OsP4 (#15) was studied in DFT-r2SCAN, where its formation enthalpy equals -0.44 eV per atom.

Within DFT-PBEsol, AcRu2Ga2 (#139) is found to have a magnetic moment per atom of 0.00 μB/atom.

Within PBE against the same mixture, ZrTa2B6 (#194) (compare: mixture) is found to have an energy above the competing phase assemblage with the Perdew-Burke-Ernzerhof functional of 23 meV/atom.

Within r²SCAN+U, LiCoNbO4 (#36) is found to have a magnetic moment per atom of 0.00 μB/atom.

KCO (#139) was studied in DFT-r2SCAN, where its density ρ equals 2.30 g/cc, its E_hull (compound itself excluded from the hull) equals 357 meV/atom and its cohesive energy of the solid equals 4.70 eV per atom.

Ti9Be4B8Te3 (#189) was studied in DFT-r2SCAN, where its V/N equals 11.9 A^3/atom.

Within PET-MAD scaled to r²SCAN, in a cluster expansion on structures that the potential relaxed and DFT didn't, Ti2B2C (#166) (pair: B C) (remark: or higher) is found to have an order–disorder T_c (MLIP cluster expansion, rescaled to DFT) of 4000 K and a DFT-scaled temperature for complete loss of chemical long-range order from an MLIP cluster expansion (CE) of 4000 K.

Li7Mn2O9 (#8) was studied in r²SCAN+U, where its highest magnetic moment on any atom equals 2.45 Bohr magnetons, its saturation magnetic polarisation J_s equals 0.24 T, its absolute spin polarisation at the Fermi level equals 100 % and its lowest energy among non-FM spin configurations, referenced to FM equals 42 meV per magnetic atom.

Within r²SCAN+U, Cu3CrF12 (#14) is found to have a V/N of 11.4 A^3/atom.

Within DFT-PBE, La3Cr2N6 (I4/mmm) is found to have a V/N of 13.5 A^3/atom.

CsBaBi (#62) was studied in DFT-r2SCAN, where its calculated direct gap E_g^dir equals 1.19 eV.

Nb3Mn2FeB4 (Pmmn) (transition: Néel) was studied in PBE linear response, Monte Carlo, where its Néel temperature from linear-response theory equals 583 K.

MnFe2O4 (#74) (double counting: following, kelvin: 600) was studied in PBEsol+DMFT at 600 K, paramagnetic, where its band gap of the paramagnetic state from DMFT equals 4.4 eV, its largest screened local moment along one axis from paramagnetic DMFT equals 4.8 Bohr magnetons and its max. local √⟨m_z²⟩ (DMFT) equals 4.80 Bohr magnetons. Experiment gives MnFe2O4 (Fd-3m) a band gap of 1.5 eV (nanostructure, 6 nm, diffuse reflectance).

Within DFT-r2SCAN, MnIr3Si2 (#11) is found to have a bulk modulus B of 192 GPa.

Fe3VO6 (#33) (element: Fe) was studied in PBEsol+U+V (U and V by linear response), where its PBEsol+U+V band gap equals 2.78 eV.

Cs2RbLaF6 (#225) was studied in DFT-PBE, where its density ρ equals 3.90 g/cc, its E_hull (compound itself excluded from the hull) equals 22 meV/atom and its cohesive energy of the solid equals 4.60 eV per atom.

Within DFT-r2SCAN, Bi2ThO3F4 (#194) is found to have a formation enthalpy of -2.86 eV per atom.

FeV2Se4 (#8) was studied in DFT-r2SCAN, where its highest magnetic moment on any atom equals 3.47 Bohr magnetons and its saturation magnetic polarisation J_s equals 0.00 T.

K2S2O7 (#44) was studied in DFT-HSE06, where its calculated direct gap E_g^dir equals 6.84 eV, its density ρ equals 2.19 g/cc and its E_hull (compound itself excluded from the hull) equals 55 meV/atom. Experimentally, K2S2O7 (C2/c) has a density of 2.512 g/cm³ (298 K).

Within r²SCAN+rVV10, Na3AuPb4 (#111) is found to have a density ρ of 6.61 g/cc, a cohesive energy of the solid of 2.51 eV per atom and a density of states at the Fermi energy of 0.216 per eV per atom.

Within DFT-r2SCAN, Li2YScO4 (#119) is found to have a formation enthalpy of -3.17 eV per atom.

Within DFT-PBE, Cu3Au-type MgPt3 is found to have a density ρ of 16.28 g/cc, an E_hull (compound itself excluded from the hull) of -58 meV/atom, a cohesive energy of the solid of 5.11 eV per atom and a density of states at the Fermi energy of 1.04 per eV per atom.

AlVO3 (R3c) was studied in r²SCAN+U, where its magnetic moment per atom equals 0.40 μB/atom.

BaCdCl4 (#88) was studied in DFT-HSE06, where its calculated direct gap E_g^dir equals 5.51 eV.